Within PBEsol, Si8TaTi2Zr (Amm2) is found to have a volume of 14.7 Å³/atom.

Within PBE, AgAsSe2 (R-3m) (P = 0.5 GPa) is found to have a volume of 21.7 Å³/atom. Experimentally, AgAsSe2 (R-3m) at ambient pressure has a volume of 22.54 Å³/atom (diffraction).

Sc3Al2N5 (I4/mmm) was studied in PBEsol, where its volume equals 10.2 Å³/atom.

Within PBEsol, Cr2SbTe (P-6m2) (under biaxial strain of +2.4% in the (0001) plane) is found to have a volume of 20.7 Å³/atom.

CoNiSi4 (C2/m) (under biaxial strain of -1.5% in the (001) plane) was studied in PBEsol, where its volume equals 12.5 Å³/atom.

Within MACE-MPA-0 (machine-learned potential), alpha-CsSnI3 (Pm-3m) (-1.2% uniaxial strain along [111]) is found to have a volume of 49.5 Å³/atom. Experimentally, unstrained CsSnI3 (Pnma) has a volume of 43.59 Å³/atom (300 K, diffraction).

PtRhW6 (P4/mmm) was studied in r2SCAN, where its volume equals 15.5 Å³/atom.

Al2CGeMg (P3m1) (P = 6 GPa) was studied in PBE, where its volume equals 14.7 Å³/atom.